Calculations on a neutral oxygen interstitial defect (O_i) in tetragonal IrRh8 (space group I4/mmm, No. 139) (calculated in a cell of 27 atoms) with r2SCAN yield a maximum atomic displacement in the host lattice of 0.237 Å.

Experiment gives bulk CaNO2Ta (Pnma) an optical gap of 2.4 eV (powder, diffuse reflectance onset). Calculations on the (100) surface plane of tetragonal CaNO2Ta (space group I4/mcm, No. 140) (10.9 Å thick film) with r²SCAN+D3(BJ) yield a calculated min. direct gap of 2.097 eV.

With HSE06+D3, we obtain for a 2D sheet of rhombohedral Mo2O11TaV (space group R3m, No. 160) (2-layer slab) an energy of cleavage of 0.5 J/m².

With PBEsol, we obtain for Sc4GaGeC2 (space group P-6m2) a C33 of 207.1 GPa, a C44 of 56.64 GPa, a Poisson's ratio (Voigt–Reuss–Hill average) of 0.233, a v_L (polycrystal) of 6.551 km/s, a polycrystalline transverse sound velocity of 3.868 km/s and a Debye characteristic temperature from elastic data of 500.9 K.

Calculations on the (110) surface plane of tetragonal Pt3RuY4 (space group P4/mmm, No. 123) (7.3 Å thick film) with optPBE-vdW (remark: doubtful: it includes the strain energy of another functional's geometry) yield a specific surface energy of 1.4 J/m².

With vdW-DF2, we obtain for a manganese atom occupying a cobalt lattice site (MnCo) in inverse Heusler CoFe2Ge (substituted fraction x = 1/8) (remark: doubtful: it includes the strain energy of another functional's geometry) a substitutional energy of 0.2 eV.

With PBEsol+DMFT, we obtain for the (11-20) surface plane of trigonal CGaMnMo (space group P-3m1, No. 164) (4.4 Å thick film) a calculated bandgap of 0.0 eV.

In the lab, undoped PtS (P42/mmc) shows a band gap of 1.4 eV (powder, diffuse reflectance). With r²SCAN-L, we obtain for an yttrium atom occupying a platinum lattice site (YPt) in cooperite (platinum(II) sulfide) (substituted fraction x = 1/16) a calculated widest gap in the density of states around E_F of 0.544 eV and a calculated HOMO-LUMO gap of 0.000 eV.

Calculations on a bromine atom occupying a selenium lattice site (BrSe) (site 1 of 2) in rhombohedral indium monoselenide (substituted fraction x = 1/14) with rev-vdW-DF2 yield a calculated HOMO-LUMO gap of 0.000 eV.

Calculations on neutral indium on the copper site (InCu) in tetragonal CuIn2 (space group I41/acd, No. 142) (calculated in a cell of 24 atoms) with r2SCAN yield an electronic density of states near the Fermi level (within about 0.4 eV) of 0.295 states/eV per atom.

With r2SCAN, we obtain for neutral lithium on the yttrium site (LiY) in tetragonal YLF (space group I41/a, No. 88) (24-atom supercell, referenced to the pure elements) (remark: doubtful: the cell, or its vacuum, may be too small for this result) an E_form of 13.8 eV.

Calculations on cubic AlPt3 with r2SCAN yield a volume per atom of 15 Å³ per atom.

With r²SCAN+rVV10, we obtain for a zinc atom occupying an indium lattice site (ZnIn) in cubic CIn2La6O (space group Fm-3m, No. 225) (substituted fraction x = 1/8) (remark: doubtful) a substitutional energy of 1.5 eV.

Calculations on a tin atom occupying an indium lattice site (SnIn) (site 2 of 2) in trigonal In3La9O2 (space group P-3m1, No. 164) (substituted fraction x = 1/6) with r²SCAN+SOC yield an electronic density of states near the Fermi level (within about 0.4 eV) of 0.907 states/eV per atom.

Calculations on neutral aluminum on the rhodium site (AlRh) in monoclinic Al2Hf3InNiRh2 (space group Cm, No. 8) (calculated in a cell of 27 atoms) with mBEEF yield an electronic density of states near the Fermi level (within about 0.4 eV) of 0.392 states/eV per atom.

With r2SCAN, we obtain for the (100) surface plane of tetragonal Cl2Cs2F2Pb (space group I4/mmm, No. 139) (9.7 Å thick film) a calculated bandgap of 4.4 eV.